Computed values

Crystal & Space group & System & Theory & Atomic volume [A^3/atom] & lab value \\
\hline
tantalum phosphide (TaP) & Fm$\bar{3}$m, No. 225 & - & SOGGA11 & 16.7 & - \\
ramsdellite titanium dioxide & Pnma, No. 62 & under uniaxial strain of +1.2% in the [001] direction & r2SCAN+D3(BJ) & 11.2 & unstrained TiO2 (Pnma): volume = 11.43 Å³/atom (diffraction) \\
LuI3 & P63/m & - & r2SCAN+D3(BJ) & 43.0 & - \\
Ti$_{2}$Rh$_{2}$Co$_{2}$ZnAl & P$\bar{4}$m2, No. 115 & P$\bar{4}$m2 configuration, 100% heteroatomic pairs & DFT-r2SCAN & 13.0 & - \\